With DFT (PBE), we obtain for AlSb [Pmmn] (ε_biax = +1.6% in the (100) plane) a cell volume per atom of 24.1 Å³ per atom. When unstrained AlSb (F-43m) is measured, the volume is 28.86 Å³/atom (diffraction).
Calculations on WSSe [Cm] with GFN1-xTB (tight binding) yield a cell volume per atom of 17.8 Å³ per atom.
Calculations on BiSb [R3m] with DFT (PBE) yield a cell volume per atom of 34.8 Å³ per atom.
With DFT (PBE), we obtain for TaW3Si8 [I4/mmm] a cell volume per atom of 13.9 Å³ per atom.
Calculations on HfRhGe [P-62m] (+0.75% biaxial strain in the (0001) plane) with PET-OMAD-S (machine-learned potential) yield a cell volume per atom of 16.1 Å³ per atom.
With DFT (PBE), we obtain for K2TaSbO6 [P4/mmm] a cell volume per atom of 13.0 Å³ per atom.
Calculations on MgZn3O4 [Cm] with DFT (PBEsol) yield a cell volume per atom of 11.9 Å³ per atom.
Calculations on FeRhPtAl [Pmmm] with DFT (PBEsol) yield a cell volume per atom of 13.5 Å³ per atom.